Calculations on the neutral F self-interstitial in ScMoO4F [C2/m, No. 12] (simulation box of 28 atoms) with r²SCAN yield a net spin moment of the cell of 1 μB and a largest spin moment on one atom of 0.287 μB.
Calculations on Mo8Co5Ir3 [Fmm2] with rMS-RPBEl (remark: doubtful: it includes the strain energy of another functional's geometry) yield an energy of formation of -0.08 eV per atom.
Calculations on ScNbPd6 [P4/mmm, No. 123] with AM05 yield a density of states within about 0.4 eV of the Fermi level of 0.490 states/eV per atom.
With DFT-LDA, we obtain for a free-standing 2D crystal of VP2S6 [R3, No. 146] (1-layer slab) a largest spin moment on one atom of 1.097 μB.
With HSE12, we obtain for the (11-20) surface of AcCuF6 [R-3m] (10.7 Å film) a calculated band gap of 3.82 eV.
With r²SCAN, we obtain for W2AlGaSe8 [Cm, No. 8] a calculated band gap of 0.00 eV.
Calculations on Y3PTe2 [P-3m1, No. 164] with GGA-PBEsol yield an elastic constant C33 of 103.0 GPa, an elastic constant C44 of 60.51 GPa, a Poisson's ratio (Hill average) of 0.268, a longitudinal speed of sound in a polycrystal of 4.662 km/s, a transverse speed of sound in a polycrystal of 2.626 km/s and an elastic Debye temperature of 293.7 K.
Calculations on a free-standing 2D crystal of Cu2STe [P4mm, No. 99] (2-layer) with DFT-LDA yield a density of states within about 0.2 eV of the Fermi level of 0.659 states/eV per atom.
With r²SCAN, we obtain for Rh5Pt3 [P4/mmm] a lattice constant a of 2.724 Å, a lattice constant c of 15.42 Å, a density of 15.96 g/cm³, a mean distance to the nearest neighbour of 2.688 Å and a shortest distance between two atoms of 2.652 Å.
With DFT-LDA, we obtain for Ag incorporated on the Zn sublattice in Mg4Zn3O7 [R3, No. 146] (1-in-6 replacement) a calculated widest gap near the Fermi level of 1.432 eV and a calculated gap between filled and empty levels of 0.143 eV.
With GGA-PBEsol, we obtain for Nb10Ge7 [P-31m, No. 162] a density of states within about 0.4 eV of the Fermi level of 0.523 states/eV per atom.
With vdW-DF2, we obtain for the (110) surface of ZnO [I4/m] (17.4 Å film) (remark: doubtful: it includes the strain energy of another functional's geometry) a surface energy of 0.52 J/m².
Calculations on a neutral Sb-on-Co antisite in Co4SnSb12 [Im-3] (34-atom cell, from the pure elements) with optB86b-vdW (remark: doubtful: it includes the strain energy of another functional's geometry) yield a defect formation energy of 3.21 eV.
Calculations on Hg substituting for Cd (3-fold site) in NaCd4As3 [R-3m] (1 in 16) with HSE yield a density of states within about 0.4 eV of the Fermi level of 0.040 states/eV per atom.
With r2SCAN+SOC, we obtain for Sb incorporated on the Sn sublattice in Rh7Sn [Fm-3m, No. 225] (1-in-4 replacement) a substitution energy of 0.15 eV.
Calculations on MgAl4O7 [C2/c] with r2SCAN+D3(BJ)-ATM yield a calculated widest gap near the Fermi level of 5.124 eV and a calculated gap between filled and empty levels of 5.124 eV.
Calculations on the (1 0 0) Sr2ZnPAs surface [P2_1/m, No. 11] (t_film = 7.0 Å) with HSE yield a calculated smallest direct gap of 1.070 eV.
Calculations on Li substituting for Hg in zinc-blende HgSe [F-43m] (1 in 16) with PET-OMat-S (machine-learned potential) yield a substitution energy of -1.26 eV.
With GGA-PBEsol, we obtain for the (0 0 1) ZrB12 surface [Fm-3m, No. 225] (t_film = 7.4 Å) a surface energy of 4.04 J/m².
Calculations on RhPt3 [R-3m] with SevenNet-l3i5 (machine-learned potential) yield a volume of 15.6 Å³ per atom.
With r²SCAN, we obtain for a free-standing 2D crystal of MoTlOI4 [C2, No. 5] (2-layer) (remark: not the ground state) a largest spin moment on one atom of 0.477 μB.
Calculations on HfZrCGe [P-6m2, No. 187] with HSE yield a density of states within about 0.4 eV of the Fermi level of 0.308 states/eV per atom.
Calculations on a neutral Al-on-Co antisite in CoAl3 [P63/mmc] (32-atom cell) with HSE yield a density of states within about 0.4 eV of the Fermi level of 0.243 states/eV per atom.
Calculations on Ga substituting for Al in CaCuAl [P31m] (1 in 9) with r²SCAN yield a substitution energy of -0.21 eV.
With MACE-MPA-0 (machine-learned potential), we obtain for a neutral Te vacancy (site 1 of 4) in VTe2 [P-6m2, No. 187] (supercell size: 36 atoms, chemical potential limit: Te-rich) (remark: doubtful: it includes the strain energy of another functional's geometry) a defect formation energy of 0.48 eV.
With vdW-DF3-opt2, we obtain for Y3NiIn5 [P31m] a density of states within about 0.4 eV of the Fermi level of 0.422 states/eV per atom.
With HSE, we obtain for the (11-20) surface of Ni2AgAl3 [P3m1] (8.3 Å film) a work function of 4.20 eV.
With GGA-PBEsol, we obtain for a neutral Te vacancy (site 5 of 6) in SnGe6STe6 [Cm, No. 8] (vs. pure elements, 42 atoms/cell) a defect formation energy of 1.76 eV.
Calculations on the (0 1 0) Hf3Pd2NiGaAl2 surface [Amm2, No. 38] (t_film = 18.2 Å) with r²SCAN yield a mean distance to the nearest neighbour of 2.606 Å, a distance between the film's outermost nuclei of 16.69 Å and a shortest distance between two atoms of 2.452 Å.
With HSE, we obtain for a neutral Pd vacancy in Hf3Pd4Ge2Si2 [C2/m] (33-atom cell, from the pure elements) (remark: doubtful: it includes the strain energy of another functional's geometry) a defect formation energy of 2.29 eV.
With DD-r2SCANH+SOC, we obtain for rutile GeO2 [P42/mnm] a calculated widest gap near the Fermi level of 5.084 eV and a calculated gap between filled and empty levels of 5.084 eV. In experiments on GeO2 (P42/mnm), the band gap is 4.68 eV (rutile, 10 K, optical absorption).
Calculations on Ir incorporated on the Co sublattice in TaCoAl5 [P4/mmm, No. 123] (1-in-4 replacement) with TM yield a density of states within about 0.4 eV of the Fermi level of 0.475 states/eV per atom.